{"compound": "Li2SrGa2", "space_group": "I4/mmm", "method": "PET-OMat-S (machine-learned potential)", "ΔHf [eV per atom]": -0.29}
{"compound": "ZrMoSi2", "space_group": "Pmmm", "method": "PET-OMAD-S (machine-learned potential)", "ΔHf [eV per atom]": -0.36}
{"compound": "SnSi4CGe4", "space_group": "Cm", "method": "PET-MAD-S 1.6 (machine-learned potential)", "volume [A^3/atom]": 19.8}
{"compound": "tetragonal SiS2", "space_group": "I-42d", "system": "-0.75% equibiaxial strain in (001)", "method": "PBEsol0", "theoretical lowest direct band-gap energy E_dir [eV]": 4.427}
{"compound": "Ba2HfNbO6", "space_group": "P4/mmm", "method": "DFT (PBEsol)", "volume [A^3/atom]": 14.0}
{"compound": "ZrO2", "space_group": "Pbcn", "method": "B3LYP", "theoretical lowest direct band-gap energy E_dir [eV]": 6.195, "expt.": "ZrO2 (monoclinic, P21/c): smallest direct gap 5.3 eV (electron energy loss spectroscopy)"}
{"compound": "CdCuO2", "space_group": "P-4m2", "method": "SevenNet-l3i5 (machine-learned potential)", "lowest optical phonon frequency at Γ (imaginary shown as negative) [1/cm]": 128.2}
{"compound": "Mo3NbS5Se3", "space_group": "P3m1", "method": "rev-vdW-DF2", "ΔHf [eV per atom]": -0.93}
{"compound": "SrAg4AsBi", "space_group": "R3m", "method": "DFT (PBEsol)", "ΔHf [eV per atom]": -0.26}
{"compound": "CSi3", "space_group": "P3m1", "system": "-0.5% uniaxial strain along [0001]", "method": "GFN1-xTB (tight binding)", "volume [A^3/atom]": 16.2}
{"compound": "GePb2C2Sn", "space_group": "P3m1", "system": "lattice fixed to that of GeTa2C2Sn", "method": "DFT-LDA", "mean NN distance [Å]": 2.150, "avg. 1NN shell distance (Pb site) [Å]": 2.116}
{"compound": "Al6Se7", "space_group": "P21/m", "method": "r2SCAN meta-GGA", "remark": "doubtful: it includes the strain energy of another functional's geometry", "ΔHf [eV per atom]": -0.72}
{"compound": "PdNiSn2", "space_group": "Pmn21", "method": "MACE-MPA-0 (machine-learned potential)", "volume [A^3/atom]": 18.6}
{"compound": "ThTi2O6", "space_group": "C2/m", "system": "+3% uniaxial strain along [001], other dimensions held", "method": "r2SCAN meta-GGA", "theoretical lowest direct band-gap energy E_dir [eV]": 3.634}
{"compound": "NiCu", "space_group": "P4/mmm", "system": "lattice fixed to that of AuCu", "method": "DFT (PBE)", "mean NN distance [Å]": 2.740, "average of the 12 shortest interatomic distances from the Ni site [Å]": 2.771}
{"compound": "Na3LiZn2S4", "space_group": "Imm2", "system": "ε_[100] = +0.8%, uniaxial", "method": "DFT (PBE)", "theoretical lowest direct band-gap energy E_dir [eV]": 1.648}
{"compound": "InGaTe2", "space_group": "P-6m2", "method": "PBE0", "theoretical bandgap energy [eV]": 1.37}
{"compound": "NdAuAl4Ge2", "space_group": "R-3m", "system": "-1% equibiaxial strain in (10-10)", "method": "DFT (PBE)", "length of lattice vector a [Å]": 4.259, "unit-cell parameter c [Å]": 31.66, "crystallographic density Dx [g/cc]": 6.003, "mean NN distance [Å]": 2.643, "smallest first-neighbour distance of neodymium [Å]": 3.044, "longest Nd–neighbour distance in the first coordination sphere [Å]": 3.057, "expt.": "unstrained NdAuAl4Ge2 (rhombohedral, triangular Nd layers, R-3m): a = 4.226, c = 31.359 Å (single crystal, hexagonal setting, X-ray diffraction)"}
{"compound": "Cu2TaCo3", "space_group": "Cm", "method": "DFT (PBEsol)", "density of states N(E) averaged over approximately EF ± 0.4 eV [states/eV per atom]": 0.981, "degree of spin polarisation around EF [%]": -31.74, "maximum local spin moment [Bohr magnetons]": 1.166}
{"compound": "cubic PbMoO3", "method": "PW91", "volume [A^3/atom]": 13.1}
{"compound": "BaSr2Sn3O9", "space_group": "P4/mmm", "method": "r2SCAN meta-GGA", "volume [A^3/atom]": 13.7}
{"compound": "KO3Cl", "space_group": "Pnma", "system": "+6.75% shear strain between [001] and [100]", "method": "DFT-LDA", "strain energy per atom [meV per atom]": 1.846, "τ [GPa]": 0.568}
{"compound": "CuSbBr4", "space_group": "P2/m", "system": "1 GPa", "method": "HSE06 hybrid DFT", "remark": "doubtful: the step to a band edge, which was taken from another method's bands, may not hold here", "theoretical bandgap energy [eV]": 1.72}
{"compound": "Si7Ge3Sn4", "space_group": "R3m", "system": "+3% biaxial strain in the (10-10) plane", "method": "PET-OMAD-S (machine-learned potential)", "strain energy per atom [meV per atom]": 15.03, "avg. in-plane stress (+ = tension) [GPa]": 3.248}
{"compound": "MgSiN2", "space_group": "R-3m", "method": "DFT (PBEsol)", "low-frequency dielectric constant": 15.3, "expt.": "MgSiN2 (Pna21): static permittivity 10 (powder)"}
{"compound": "LaYTa2O8", "space_group": "C2", "method": "DFT (PBEsol)", "theoretical lowest direct band-gap energy E_dir [eV]": 4.156}
{"compound": "Rb2SbBr6", "space_group": "Fm-3m", "system": "-1% equibiaxial strain in (001)", "method": "RPBE", "theoretical bandgap energy [eV]": 0.00}
{"compound": "HfNbSe4", "space_group": "P2/m", "system": "1 GPa", "method": "r²SCAN+D3(BJ)", "volume [A^3/atom]": 22.7}
{"compound": "LaYSc2O6", "space_group": "R32", "method": "LAK", "electron effective mass [mₑ]": 0.94}
{"compound": "YSc6InN8", "space_group": "C2/m", "method": "DFT (PBEsol)", "ΔHf [eV per atom]": -2.01}
{"compound": "Pt3PdFe3", "space_group": "R3", "system": "lattice fixed to that of Co3PdFe3", "method": "DFT-LDA", "magnetic moment per atom [Bohr magnetons per atom]": 0.85}
{"compound": "In6P3As2Sb", "space_group": "P-4m2", "system": "6 GPa", "method": "PW91", "theoretical lowest direct band-gap energy E_dir [eV]": 0.281}